Calculated properties

| Crystal | Symmetry | Case | experiment | Functional | Remark | Result |
|---|---|---|---|---|---|---|
| In2MnCdF6 | Fm-3m | on the lattice of In2MnZnF6 | - | HSE06 | without LO-TO splitting | highest-frequency Γ mode without LO–TO splitting 553 1/cm |
| SSeTlY | P-6m2 | -3.6% axial strain along [0001] at fixed cross-section | - | r2SCAN | - | strain-induced change in total energy 9.653 meV per atom; stress along the uniaxial loading direction (positive for tension) -3.191 GPa |
| Ag2CaCl6Ge | R3 | - | - | LDA | - | directionally averaged hole effective mass (harmonic mean) 1.353 m_0 |
| LiRbSe | P4/nmm | - | - | rev-vdW-DF2 | - | theoretical minimum direct band gap 2.376 eV |
| Cs2Hg3Pb2S8 | P-1 | - | - | HSE06 | without LO-TO splitting | highest-frequency Γ mode without LO–TO splitting 347 1/cm |
| SrPd2Al3 | P6/mmm | - | - | PBEsol | without LO-TO splitting | highest-frequency Γ mode without LO–TO splitting 385 1/cm |
| In2P2Sr | R-3m | - | In2P2Sr (P63/mmc): volume 25.86 Å³/atom (90 K, diffraction) | PBEsol+D3(BJ) | - | V/N 25.2 Å³/atom |
| La3OY | Pm-3m | in the unit cell of La3InO | - | r2SCAN | - | average nearest-neighbor distance ⟨dNN⟩ 2.754 Å; average distance from the Y site to its 12 nearest neighbors 3.596 Å |
| CN2Nb3Ti | Imm2 | - | - | r2SCAN | - | mass per unit volume 7.307 g/cm3; average nearest-neighbor distance ⟨dNN⟩ 2.121 Å; lattice parameter a 4.378 Å; b-axis lattice constant 4.405 Å; c-axis length 8.640 Å; average distance from the Ti site to its 4 nearest neighbors 2.149 Å |
| Cu4SSeTe2 | P3m1 | - | - | r2SCAN | - | density of states within about 0.2 eV of the Fermi energy 0.723 states/eV per atom |
| AlSiTe | R-3m | - | - | LDA | - | electron effective mass 0.44 m_0 |
| MoNiRu2 | P-6m2 | - | - | HSE06 | - | ΘD (elastic) 450.0 K |